| Compound | Symmetry | Case | Theory | Remark | Result | measured |
|---|---|---|---|---|---|---|
| BeZnSe2 | P3m1 | strained +1.5% in shear between [0001] and [11-20] | revPBE | doubtful; without LO-TO splitting | highest phonon wavenumber at q = 0 (without LO–TO splitting) 666 cm^-1 | - |
| MnSeO4 | Cmcm | - | DFT (r2SCAN) | not the ground state | total magnetic moment per atom 0.8 Bohr magnetons per atom | - |
| KSbCrO3 | Imm2 | - | MACE-MPA-0 (machine-learned potential) | doubtful: it relaxed to a cell whose proportions differ from the given one's by over 8%; without LO-TO splitting | highest phonon wavenumber at q = 0 (without LO–TO splitting) 559 cm^-1 | - |
| Cd8S3Se5 | C2/m | - | PET-MAD-S 1.6 (machine-learned potential) | - | G_H 32.24 GPa; Hill Young's modulus E_H 83.90 GPa; isotropic Poisson ratio (VRH) 0.301; v_L (polycrystal) 4.144 km s⁻¹; transverse acoustic velocity v_T in polycrystalline form 2.211 km s⁻¹; Debye characteristic temperature from elastic data 262.9 K | - |
| m-HfO2 | - | - | DFT (PBE) | doubtful: it includes the strain energy of another functional's geometry | energy difference ΔE with respect to the fluorite structure -81.61 meV/atom | - |
| SnSi2Ge3 | Imm2 | - | HSE06@PBE | - | theoretical energy gap 0.8 eV | - |
| Ca3Ag3SbPAs | P-6 | -0.5% biaxial strain in the (0001) plane | DFT (PBEsol) | - | a-axis lattice constant 7.122 Å; unit cell dimension c 4.321 Å; D_calc 5.874 g cm⁻³; nearest-neighbor distance averaged over all atoms 2.780 Å; shortest bond length from Sb to its first coordination sphere 2.802 Å; first-shell Sb bond distance (max.) 3.109 Å | - |
| La2Ag4CdGa | R-3m | - | DFT (LDA) | - | average DOS within approximately ±0.2 eV of the Fermi level 0.541 states/eV per atom | - |
| Sr3Nb2S7 | C2/m | at 2 GPa | DFT (PBEsol) | - | theoretical energy gap 0.0 eV | - |
| Bi2O2Se | I4/mmm | -1.6% uniaxial strain along [001] | DFT (PBEsol) | - | frequency of the lowest Γ-point optical mode (negative values denote imaginary frequencies) 56.40 cm^-1 | - |
| NbTiSiGe | Pmmm | on the lattice of ZrTiSiGe | DFT (PBEsol) | - | average DOS within approximately ±0.2 eV of the Fermi level 0.684 states/eV per atom; mean Fermi speed 4.239 10⁵ m/s | - |
| ZnIn2Te4 | I-4 | - | hybrid DFT (HSE06) | - | theoretical energy gap 1.6 eV | band gap = 1.4 eV (roughly, a direct gap, at an unstated temperature, by optical absorption) |
| Al3GaAs4 | P-43m | +3% isotropic strain within the (111) plane | DFT (r2SCAN) | - | orientationally averaged effective hole mass (harmonic average) 0.200 m0 | - |
| Na2TaNbO6 | Pmm2 | at 3 GPa | DFT (r2SCAN) | doubtful | electron band mass 0.44 m0 | - |
| CoPd | P-6m2 | - | DFT (PBEsol) | - | average DOS within approximately ±0.2 eV of the Fermi level 1.029 states/eV per atom; mean Fermi speed 3.305 10⁵ m/s; DOS spin polarization near E_F -73.70 %; maximum spin magnetic moment on a single atom 1.912 μ_B | CoPd (alloy, Fm-3m): ordered moment = 2 μB (for Co, neutron diffuse scattering) |
| SiGe11 | P3m1 | uniaxially strained by +1.5% along [11-20], zero transverse strain | DFT (PBE) | - | nearest-neighbor distance averaged over all atoms 2.481 Å; shortest bond length from Si to its first coordination sphere 2.447 Å; first-shell Si bond distance (max.) 2.480 Å | - |
| InSbNAs | R3m | - | WC | doubtful: the gap is so narrow that the bands may be inverted | electron band mass 0.07 m0 | - |
| ZrTiS6 | - | two-dimensional crystal, biaxial strain ε_∥ = +4.5% | hybrid DFT (HSE06) | doubtful | IP 6.5 eV | - |
| MgGa5P4 | R3m | - | SevenNet-0 (machine-learned potential) | - | V/N 22 A^3/atom | - |
| LuTaO4 | P-4m2 | - | DFT (LDA) | - | orientationally averaged effective hole mass (harmonic average) 1.459 m0 | - |
| La2Ni8InGa | P-6m2 | - | DFT (PBEsol) | - | D_calc 8.549 g cm⁻³; nearest-neighbor distance averaged over all atoms 2.500 Å; a-axis lattice constant 5.181 Å; unit cell dimension c 7.785 Å; mean distance d_avg of the 6 nearest atoms from the In site 2.544 Å | - |
| LaTi2BiO6 | R32 | +1.6% biaxial strain in the (0001) plane | DFT (PBEsol) | - | V/N 12 A^3/atom | - |
| TaNbP2 | Imm2 | - | DFT (PBE) | - | average DOS within approximately ±0.2 eV of the Fermi level 0.181 states/eV per atom; mean Fermi speed 3.600 10⁵ m/s | - |
| HfVN2 | Pmmm | -1.5% biaxial strain in the (001) plane | SevenNet-0 (machine-learned potential) | - | V/N 10 A^3/atom | - |
| Mn4Ni3Pd | Im-3m | +2% isotropic strain within the (111) plane | DFT (LDA) | - | V/N 12 A^3/atom | - |
| WMo2 | P-3m1 | +2.4% isotropic strain within the (0001) plane | DFT (PBEsol) | - | frequency of the lowest Γ-point optical mode (negative values denote imaginary frequencies) 163.0 cm^-1 | - |
| NaCl-type AgCl | - | +3% isotropic strain within the (110) plane | MACE-MPA-0 (machine-learned potential) | - | V/N 23 A^3/atom | unstrained AgCl (Fm-3m): volume = 21.33 Å³/atom (diffraction) |
| CsPbBr3 | Amm2 | -1.2% [010] uniaxial strain | PET-OMat-S (machine-learned potential) | - | V/N 42 A^3/atom | unstrained CsPbBr3 (Pnma): volume = 39.66 Å³/atom (293 K, diffraction) |
| K4Cl3Br | Pmmm | -1.2% isotropic strain within the (010) plane | DFT (LDA) | - | orientationally averaged effective hole mass (harmonic average) 0.882 m0; strain energy per atom 1.284 meV/atom; mean biaxial stress (tension positive) -0.648 GPa | - |
| LiAgTaNbO6 | R3 | +2% uniaxial strain along [1-100], other dimensions held | DFT (PBEsol) | doubtful | orientationally averaged effective hole mass (harmonic average) 1.780 m0 | - |
| SnZnS2 | R3m | -1.2% isotropic strain within the (0001) plane | rev-vdW-DF2 | - | V/N 24 A^3/atom | - |
| MgHgS2 | P-4m2 | -2.4% isotropic strain within the (001) plane | DFT (PBEsol) | - | frequency of the lowest Γ-point optical mode (negative values denote imaginary frequencies) 46.06 cm^-1 | - |